Calculated properties

Formula  Space group  Case  Functional  Remark  Average volume per atom [Å³ per atom]  measured
Bi2Sb2SeTe5  Cm, no. 8  -  rev-vdW-DF2  doubtful: it relaxed to a cell whose proportions differ from the given one's by over 8%  32.7  -
Al3Co6MoTi2  P4/mmm, no. 123  -  DFT-PBEsol  -  11.9  -
aluminum arsenate (AlAsO4)  C2221, no. 20  -3% isotropic strain within the (001) plane  SevenNet-l3i5 (machine-learned potential)  -  15.4  unstrained AlAsO4 (P3121): volume 13.68 Å³/atom (diffraction)
9R-barium metasilicate  -  -  DFT-HSE06  -  11.8  -